{"compound": "Cu2CdSiS4", "space_group": "I-42m, #121", "expt.": "Cu2CdSiS4 (Pmn21): optical gap 2.52 eV (at an unstated temperature, by diffuse reflectance spectroscopy)", "method": "HSE", "computed direct band gap [eV]": 2.300, "harmonic mean of the directional hole effective masses [m₀]": 0.598}
{"compound": "RhAg2F8 (100)", "space_group": "C2/m, #12", "system": "thickness t = 9.6 Å", "method": "DFT-LDA", "work function Φ [eV]": 7.55}
{"compound": "Zn2GeO4", "space_group": "R-3", "system": "Cu substituting for Zn (site 1 of 2), 1 in 12", "expt.": "undoped Zn2GeO4 (willemite, R-3): band gap 4.6 eV", "method": "GGA-PBEsol", "remark": "doubtful", "computed max. energy gap near EF [eV]": 0.915}
{"compound": "ordered YPt2In0.5Ga0.5", "space_group": "P-3m1, #164", "method": "PET-OMAD-S (machine-learned potential)", "volume per atom [A^3/atom]": 19.1}
{"compound": "LaScPt2Zn (100)", "space_group": "I-4m2, #119", "system": "thickness t = 6.1 Å", "method": "MS-B86bl", "remark": "doubtful: it includes the strain energy of another functional's geometry", "specific surface energy [J m⁻²]": 1.19}
{"compound": "ScRhCu2", "space_group": "I4/mmm, #139", "method": "PET-OMAD-S (machine-learned potential)", "remark": "without LO-TO splitting", "highest Γ-point phonon frequency [1/cm]": 261}
{"compound": "TaMoCuAl8", "space_group": "Cm, #8", "system": "neutral Mo_Al (next to 7 Al, 3 Cu and 2 Mo), 33-atom cell, μi = μi(pure element)", "method": "r²SCAN", "E_form [eV]": 0.94}
{"compound": "ScTeI", "space_group": "Pmmn", "system": "sheet, 1 layer", "method": "PET-MAD-S 1.6+D3(BJ) (machine-learned potential)", "cleaving energy [J m⁻²]": 0.24}
{"compound": "ZrTi3Mn2", "space_group": "P4/mmm", "method": "HISS", "volume per atom [A^3/atom]": 15.5}
{"compound": "orthorhombic TlO4Cl", "space_group": "Pnma, #62", "expt.": "volume 17.02 Å³/atom (diffraction)", "method": "MACE-MPA-0 (machine-learned potential)", "volume per atom [A^3/atom]": 18.5}
{"compound": "YZn2Sn2", "space_group": "Cmcm, #63", "method": "GGA-PBEsol", "volume per atom [A^3/atom]": 20.6}
{"compound": "HoAu2 (001)", "space_group": "I4/mmm, #139", "system": "thickness t = 4.5 Å", "method": "HISS", "remark": "doubtful: it includes the strain energy of another functional's geometry", "specific surface energy [J m⁻²]": 1.19}
{"compound": "EuFe2P2", "space_group": "I4/mmm, #139", "system": "neutral V_P, 25-atom supercell", "method": "GGA-PBEsol", "density of electronic states g(E) within roughly 0.4 eV on either side of the Fermi level [states/eV per atom]": 1.613, "spin polarization near the Fermi level [%]": 48.60, "total spin magnetic moment of the cell [μ_B]": 37.14, "maximum local spin moment [μ_B]": 6.628}
{"compound": "FeCo4Pd4Pt", "space_group": "Pmm2, #25", "method": "GGA-PBEsol", "computed energy band gap [eV]": 0.00}
{"compound": "MnCo3Al4 (110)", "space_group": "P4/mmm, #123", "system": "thickness t = 4.0 Å", "method": "HSEsol", "remark": "doubtful: it includes the strain energy of another functional's geometry", "specific surface energy [J m⁻²]": 1.90}
{"compound": "Hf3Ni2Si2Ge2", "space_group": "Cm, #8", "method": "r2SCAN+rVV10", "density of electronic states g(E) within roughly 0.4 eV on either side of the Fermi level [states/eV per atom]": 0.360, "ΔE_mix vs. C2/m Hf3Ni2Si4 and C2/m Hf3Ni2Ge4 [meV/atom]": 10.07}
{"compound": "alpha-Ga2O3", "space_group": "R-3c", "system": "W substituting for Ga, 1 in 16", "expt.": "undoped Ga2O3 (α, corundum, R-3c): band gap 5.1 eV", "method": "HSE", "computed max. energy gap near EF [eV]": 3.633, "computed E_gap (HOMO-LUMO) [eV]": 0.788, "total spin magnetic moment of the cell [μ_B]": 3, "maximum local spin moment [μ_B]": 2.319}
{"compound": "In3AlSb3As", "space_group": "Pm", "method": "LAK", "remark": "doubtful: it includes the strain energy of another functional's geometry", "ΔEf [eV/atom]": -0.30}
{"compound": "RuSn", "space_group": "Cmmm, #65", "method": "HSE", "computed energy band gap [eV]": 0.00}
{"compound": "hexagonal Ge2Bi2Te5", "system": "P_Te (next to 3 Bi and 3 Ge), site fraction 1/20", "method": "SevenNet-0 (machine-learned potential)", "remark": "doubtful: it includes the strain energy of another functional's geometry", "substitutional energy [eV]": 0.86}
{"compound": "Ti2AgAu3Ga2", "space_group": "P4mm, #99", "method": "TM", "magnetic moment [Bohr magnetons per atom]": 0.23}
{"compound": "ordered W0.5Mo0.5S0.5Se1.5", "space_group": "P2/m, #10", "system": "free-standing 2D crystal, layer number N = 1", "method": "optB88-vdW", "electron effective mass m* [m₀]": 0.47}
{"compound": "WMo2S6", "space_group": "Cm, #8", "system": "free-standing 2D crystal, layer number N = 1", "method": "PBEsol+DMFT", "largest screened d-shell local moment in the paramagnetic phase [μ_B]": 0.000, "maximum short-time (τ = 0) d-shell moment [μ_B]": 1.722}
{"compound": "ordered TiPtSe3.5Te0.5", "space_group": "Pm, #6", "system": "neutral V_Se (site 6 of 7), 24-atom cell, μi = μi(pure element)", "method": "r2SCAN+rVV10", "E_form [eV]": 1.96}
{"compound": "ordered Sr0.5Ca1.5Zn", "space_group": "P4mm, #99", "system": "neutral V_Ca (13-fold site), 24-atom supercell", "method": "r²SCAN", "density of electronic states g(E) within roughly 0.4 eV on either side of the Fermi level [states/eV per atom]": 0.840}
{"compound": "Y3Sn3Ge", "space_group": "Cmcm, #63", "method": "PET-MAD-S 1.6 (machine-learned potential)", "K0 [GPa]": 61}
{"compound": "Nb8Co (100)", "space_group": "I4/mmm, #139", "system": "thickness t = 4.8 Å", "method": "HISS", "magnetic moment [Bohr magnetons per atom]": 0.28}
{"compound": "Cs3MnCl5", "space_group": "I4/mcm, #140", "system": "neutral Cl_i, 36-atom supercell", "method": "DD-r2SCANH", "remark": "doubtful", "computed max. energy gap near EF [eV]": 3.826}
{"compound": "Ti3MoNi2 (110)", "space_group": "P4/mmm, #123", "system": "thickness t = 8.7 Å", "method": "r2SCAN+rVV10", "remark": "doubtful: it includes the strain energy of another functional's geometry", "specific surface energy [J m⁻²]": 2.37}
{"compound": "PdPtS4", "space_group": "Fdd2", "method": "PET-OMat-S (machine-learned potential)", "ΔEf [eV/atom]": -0.17}
{"compound": "LaCuO3", "space_group": "P21/c", "method": "GGA-PBEsol", "polycrystalline shear wave velocity [km s⁻¹]": 2.346, "Debye temperature (elastic) [K]": 318.7}
{"compound": "Y3Cu4SiGe3", "space_group": "Imm2, #44", "method": "GGA-PBEsol", "density of electronic states g(E) within roughly 0.4 eV on either side of the Fermi level [states/eV per atom]": 0.244, "ΔE_mix vs. Immm Y3Cu4Si4 and Immm Y3Cu4Ge4 [meV/atom]": 3.027}